trigonal Pt1 Se1 Te1 (P-3m1), isolated sheet, 3 layers thick; r²SCAN; DOS within ~0.2 eV of EF: 0.285 states/eV per atom
rhombohedral Ba2BiTaO6, zinc substituting for tantalum (Zn_Ta), 1 in every 4 substituted; HISS; calculated max. energy gap near EF: 2.704 eV; calculated electronic gap between occupied and empty levels: 0.000 eV; vs experiment: Ba2BiTaO6 (R-3): band gap 3.2 eV (film, 40 nm, optical absorption)
tetragonal As1 Ga1 In4 P4 (I-4m2), neutral vacant indium site (Va_In) (next to 4 P), 30-atom supercell; GGA-PBEsol; calculated max. energy gap near EF: 0.402 eV; calculated electronic gap between occupied and empty levels: 0.000 eV
Y3RhPd2Sn3 (P-62m), (10-10) surface, 13.0 Å film; r²SCAN+SOC; DOS within ~0.2 eV of EF: 0.502 states/eV per atom
tetragonal Ni5 Pt1 Sn2 (I4/mmm), lead substituting for tin (Pb_Sn), 1 in every 8 substituted; r²SCAN+SOC (remark: doubtful: it includes the strain energy of another functional's geometry); substitution energy E_sub: 1.3 eV
cubic Br6 Cs2 Mn1 (110) (Fm-3m), 11.2-Å-thick slab; r²SCAN; ionisation energy: 6.5 eV
SrSn2Te3 (Immm), (010) surface, 9.6 Å film; r²SCAN+SOC; CBM depth below vacuum: 3.4 eV
tetragonal Hf1 Ni1 Pt2 (P4/mmm), gold substituting for nickel (Au_Ni), with 25% gold; r²SCAN; DOS within ~0.4 eV of EF: 0.463 states/eV per atom
Co2 Ga2 Sr1, thin film exposing the (100) face, ~10 Å thick; PBEsol+DMFT; max. long-lived d moment (PM state): 0.881 Bohr magnetons; largest instantaneous d-electron local moment: 1.520 Bohr magnetons; mass enhancement m*/m: 2.022
PdAu2Zn6 (C2/m), (001) surface, 7.8 Å film; HISS; calculated Eg: 0.0 eV
tetragonal Mn1 O4 Ti1 (I-4m2), vanadium substituting for manganese, 1 in every 5 substituted; r²SCAN; substitution energy E_sub: -2.3 eV
RuAl2 (I4/mmm); vdW-DF3-opt2; calculated electronic gap between occupied and empty levels: 0.000 eV
tetragonal Ti1 W4 (I4/m); PET-MAD-S 1.6 (machine-learned potential); lowest zone-center optical phonon frequency (negative if imaginary): 137.7 cm^-1
cubic Al1 Co1 Mo1 Ti1 (F-43m), manganese substituting for molybdenum (Mn_Mo), 1 in every 8 substituted; r²SCAN; substitution energy E_sub: -0.8 eV
La4AgIn (P4/mmm); optB86b-vdW (remark: doubtful: it includes the strain energy of another functional's geometry); formation energy per atom: -0.2 eV atom⁻¹
monoclinic Ba2 Cd2 Cu2 S5 (C2/m); optB88-vdW; calculated minimum vertical band gap: 1.017 eV; vs experiment: band gap 2.21 eV (UV-vis diffuse reflectance)
rhombohedral Co (R-3m); PBEsol+DMFT; max. long-lived d moment (PM state): 1.187 Bohr magnetons; largest instantaneous d-electron local moment: 1.750 Bohr magnetons; mass enhancement m*/m: 2.659
rhombohedral Cs1 F6 Re1 (11-20) (R-3), 8.0-Å-thick slab; r²SCAN; maximum local spin moment: 1.091 Bohr magnetons
monoclinic C2 Hf1 N3 Ti4 (001) (C2/m), 9.7-Å-thick slab; r²SCAN; DOS within ~0.2 eV of EF: 0.354 states/eV per atom
tetragonal Ba1 Ca1 Sb1 (100) (P4/nmm), 7.4-Å-thick slab; r²SCAN+D3(BJ)+SOC; calculated Eg: 0.0 eV
monoclinic ordered InP0.5Sb0.5 (P21/m); GGA-PBEsol; formation energy per atom: 0.1 eV atom⁻¹
merenskyite (PdTe2), sulfur substituting for tellurium (S_Te), 1 in every 36 substituted; HSE; DOS within ~0.4 eV of EF: 0.391 states/eV per atom
monoclinic Au1 La1 S2 (C2/m); GGA-PBEsol; me*: 0.39 m_0
tetragonal Fe1 Ir6 W1 (P4/mmm), neutral vacant iridium site (Va_Ir) (site 1 of 2), pure-element reservoirs, 32-atom supercell; MACE-MPA-0 (machine-learned potential); formation enthalpy: 2.6 eV
rhombohedral Co3 Cr1 Ta2 (R-3m), nickel substituting for cobalt (Ni_Co), 1 in every 12 substituted; mBEEF; DOS within ~0.4 eV of EF: 1.149 states/eV per atom
monoclinic Hf1 Pd1 Si1 (010) (P21/m), 3.9-Å-thick slab; GGA-PBEsol; surface energy: 2.3 J/m^2
trigonal B1 Se1 (P-3m1), isolated sheet, 1 layer thick; EV93; CBM depth below vacuum: 2.2 eV
rhombohedral N8 Sc3 Ti5 (R-3m), neutral titanium-on-scandium antisite (Ti_Sc), pure-element reservoirs, 32-atom supercell; GGA-PBEsol; formation enthalpy: 0.4 eV
tetragonal Ce1 Os1 Si3 (100) (I4mm), 12.5-Å-thick slab; r²SCAN+rVV10; vacuum work function: 4.3 eV
CrRuFeGe (R3m), Ga substituting for Ge, 1 in 8; r²SCAN (remark: doubtful); net spin magnetization integrated over the cell: 0.317 Bohr magnetons; maximum local spin moment: 2.304 Bohr magnetons
Pd13Al9 (P-3m1), Zn substituting for Al (site 1 of 3), 1 in 18; r²SCAN+rVV10 (remark: doubtful: it includes the strain energy of another functional's geometry); substitution energy E_sub: 0.7 eV
MgHfPtZn (F-43m); PET-OMAD-S (machine-learned potential); longitudinal acoustic velocity (polycrystalline average): 4.114 km/s; speed of sound (shear waves, polycrystal): 2.049 km/s; ΘD (elastic): 268.3 K